{"compound": "monoclinic Ge6SSe2Te3", "space_group": "C2, no. 5", "method": "MACE-MPA-0 (machine-learned potential)", "volume per atom [Å^3/atom]": 25.5}
{"compound": "orthorhombic AlInMgO4", "space_group": "Imma, no. 74", "system": "-1% [001] uniaxial strain", "method": "SevenNet-0+D3(BJ) (machine-learned potential)", "volume per atom [Å^3/atom]": 11.3}
{"compound": "cubic Cr4AlCuS8", "space_group": "F-43m, no. 216", "system": "(111)-plane biaxial strain: +2%", "method": "PET-OMat-S (machine-learned potential)", "volume per atom [Å^3/atom]": 18.1}
{"compound": "monoclinic Sn2Hf2S7Se", "space_group": "Cm, no. 8", "system": "(001)-plane biaxial strain: -1%", "method": "SevenNet-0 (machine-learned potential)", "volume per atom [Å^3/atom]": 23.8}
{"compound": "orthorhombic TiFe2O5", "space_group": "Cmcm, no. 63", "method": "PBEsol", "volume per atom [Å^3/atom]": 11.3, "experiment": "volume = 11.32 Å³/atom (diffraction)"}
{"compound": "defect chalcopyrite Ga2CdSe4", "system": "(001)-plane biaxial strain: +1.5%", "method": "PBEsol", "volume per atom [Å^3/atom]": 25.6, "experiment": "unstrained Ga2CdSe4 (I-4): volume = 25.28 Å³/atom (diffraction)"}
{"compound": "infinite-layer FeCaO2", "space_group": "P4/mmm, no. 123", "method": "PBEsol", "volume per atom [Å^3/atom]": 11.3, "experiment": "volume = 12.69 Å³/atom (diffraction)"}
{"compound": "hexagonal Ti3Mg2O8", "space_group": "P6_3mc, no. 186", "system": "-0.75% [0001] uniaxial strain", "method": "SevenNet-l3i5 (machine-learned potential)", "volume per atom [Å^3/atom]": 11.2}
{"compound": "cubic PbMgLi2", "space_group": "Fm-3m, no. 225", "method": "MACE-MPA-0 (machine-learned potential)", "volume per atom [Å^3/atom]": 20.2, "experiment": "volume = 19.49 Å³/atom (diffraction)"}
{"compound": "orthorhombic NiCo2Fe3", "space_group": "Cmmm, no. 65", "system": "(010)-plane biaxial strain: +1.5%", "method": "EAM (force field)", "remark": "doubtful: it relaxed to a cell whose proportions differ from the given one's by over 8%", "volume per atom [Å^3/atom]": 11.6}
{"compound": "trigonal ZnBe5Hg3Cd3S12", "space_group": "P31m, no. 157", "system": "(0001)-plane biaxial strain: -4.5%", "method": "PBE", "volume per atom [Å^3/atom]": 19.2}
{"compound": "monoclinic ZrLi4CO6", "space_group": "C2, no. 5", "method": "MACE-MPA-0 (machine-learned potential)", "volume per atom [Å^3/atom]": 11.7}